Calculated properties

delafossite PdCoO₂ [R3̄m, No. 166], Nb_Pd, site fraction 1/7 / TM (remark: doubtful: it includes the strain energy of another functional's geometry) / substitution energy E_sub -1.55 eV
Hf₃Te₂ [I4/mmm, No. 139] / r²SCAN+rVV10 / lattice parameter a 3.685 Å / cell parameter along the c axis 18.23 Å; vs lab value: a = 3.684, c = 17.901 Å (cell quoted from ICSD entry 75936)
RhAuIn₄, film, in (101) orientation,, parent-cubic {111} orientation, thickness of about 7 Å, with replacement of the outermost indium by gallium / DFT (LDA) (remark: doubtful) / electronic DOS in a window of about ±0.2 eV centered on the Fermi energy 0.611 states/eV per atom
Mg₇CuO₈ [P4/mmm, No. 123], neutral V_O (site 1 of 4), cell size N_atoms = 64 / DFT (LDA) / electronic DOS in a window of about ±0.4 eV centered on the Fermi energy 0.119 states/eV per atom